r2SCAN run on Eu2AsI (space group R-3m) finished: volumetric mass density = 6.30 g/cm^3, E_compound − E_competing phases = -50 meV per atom, cohesive energy (E_coh) = 3.79 eV/atom
r2SCAN run on ZrW2O8 (space group C2/c) finished: calculated energy band gap = 3.95 eV; vs experiment: ZrW2O8 (P213): optical gap 4.0 eV (at an unstated temperature)
r²SCAN+rVV10 run on LiSnAs (space group P63mc) finished: volumetric mass density = 4.33 g/cm^3, E_compound − E_competing phases = 53 meV per atom, cohesive energy (E_coh) = 3.09 eV/atom
r²SCAN+rVV10 run on BiInS (space group C2/m), (100) surface finished: valence band maximum below the vacuum level = 4.90 eV
r2SCAN run on YAlTeO6 (space group P312) finished: volumetric mass density = 5.28 g/cm^3, E_compound − E_competing phases = -11 meV per atom, cohesive energy (E_coh) = 5.60 eV/atom
r2SCAN run on Zr2Se3 (space group R-3) finished: average volume per atom = 23.7 Å³ per atom
Boltzmann equation in PBEsol run on Ni4Nb2O9 (space group P-3c1), temperature: 300, grain: 20 finished: mean relative phonon linewidth at room temperature (BTE, PBEsol) = 2.78 %, κ_C/(κ_P + κ_C) at room temperature (PBEsol phonon BTE) = 9.02 %
Boltzmann equation in r²SCAN run on CsAlSiO4 (space group Pna2_1) finished: coherence fraction κ_C/(κ_P + κ_C) at room temperature from r2SCAN BTE calculations = 28.88 %, r2SCAN Boltzmann-transport lattice thermal conductivity anisotropy (highest/lowest direction) at room temperature = 2.52, lattice contribution to the thermal conductivity along the least conducting axis at room temperature, calculated by solving the BTE with the r²SCAN functional = 0.98 W/(m·K), average frequency-normalised phonon linewidth at room temperature (Boltzmann transport, r2SCAN) = 4.83 %, avg. lattice thermal conductivity (LTC) at room temperature with the r2SCAN meta-GGA = 1.93 W/(m·K)
r2SCAN run on Rb2LaNb2O7 (space group Cmcm) finished: net magnetization = 0.00 μB per atom
r2SCAN run on Y4RuIn3 (space group P4/mmm) finished: volumetric mass density = 6.73 g/cm^3, E_compound − E_competing phases = 15 meV per atom, cohesive energy (E_coh) = 4.32 eV/atom, electronic DOS g(E_F) = 0.42 per eV per atom
HSE06 run on Li2C2 (space group Immm) finished: heat of formation = -0.01 eV/atom; vs experiment: formation enthalpy -59.5 kJ/mol (orthorhombic, 298.15 K)
r2SCAN run on (110)-oriented Zr3Al2N surface (space group P4_132) finished: work function = 3.82 eV